Simulation summary

formula & symmetry & case & method & driving force to decompose in water at pH 7 and 1.23 V [eV per atom] & share of its atoms other than O and H that dissolve or leave as gas at pH 7 and 1.23 V [%] & volume of the solids with oxygen that it turns into at pH 7 and 1.23 V, over its own \\
\hline
InOsO4 & I41md & pH: 7 & a Pourbaix diagram (r²SCAN, with tabulated energies of ions and oxides) & 0.18 & 50 & 0.9 \\
orthorhombic potassium monoferrite & P2_12_12_1 & pH: 7 & a Pourbaix diagram (r²SCAN+U, with tabulated energies of ions and oxides) & 0.33 & 50 & 0.4 \\
tetragonal Co3Ni2Be4P & P4/nmm & pH: 7 & a Pourbaix diagram (r²SCAN, with tabulated energies of ions and oxides) & 4.23 & 20 & 2.6 \\
rhombohedral LiMnPO4·6H2O & R3 & pH: 7 & a Pourbaix diagram (r²SCAN+U+rVV10, with tabulated energies of ions and oxides) & 0.05 & 67 & 0.1 \\
orthorhombic Be3OF4 & Amm2 & pH: 7 & a Pourbaix diagram (r²SCAN, with tabulated energies of ions and oxides) & 0.23 & 57 & 0.6 \\
monoclinic Ag2Ni2TiO5 & Pm & pH: 7 & a Pourbaix diagram (r²SCAN+U, with tabulated energies of ions and oxides) & 0.13 & 80 & 0.3 \\
orthorhombic cadmium dihydroxide & Pmn2_1 & pH: 7 & a Pourbaix diagram (r²SCAN+D4, with tabulated energies of ions and oxides) & 0.09 & 100 & 0.0 \\
tetragonal Ba2HfZrO6 & P4/mmm & pH: 7 & a Pourbaix diagram (r²SCAN, with tabulated energies of ions and oxides) & 0.22 & 50 & 0.5 \\